First-principles data

When Al2SiO5 (Pnnm) is measured, the formation enthalpy is -2590 kJ/mol, or -3.355 eV/atom (298.15 K, solution calorimetry and heat capacities). r²SCAN gives Al2SiO5 (space group Pnnm) a ΔH_f of -3.2 eV/atom.

VASP (r²SCAN) gives InP with 2×10¹⁴ cm⁻³ Be at +0.5% strain (remark: the next with an even envelope) an energy splitting to the next level of 22.9 meV.

optB86b-vdW predicts that BaAs4O6Te (space group P6/mmm) has a mean atomic volume of 17 Å³/atom.

r²SCAN predicts that olivine-type Na2ZnCl4 has a ΔH_f of -1.8 eV/atom.

r²SCAN+rVV10 predicts that TiAl3-type TaPd3 has a ρ of 13.83 g/cm3, an energy of cohesion of 5.91 eV/atom and a DOS(E_F) of 0.33 per eV per atom.

r²SCAN+rVV10 predicts that Ra2Ca2Bi2O (space group Imm2) has a ρ of 6.70 g/cm3, a formation energy with respect to competing phases of 162 meV/atom and an energy of cohesion of 3.80 eV/atom.

r²SCAN+rVV10 predicts that CsPdSi (space group C2/m) has a net magnetic moment μ of 0.0 Bohr magnetons per atom.

VASP (PBE, initial state) gives HS–Si(O)–S–Si–H dimers a right-atom Si 2p core level shift of 0.11 eV.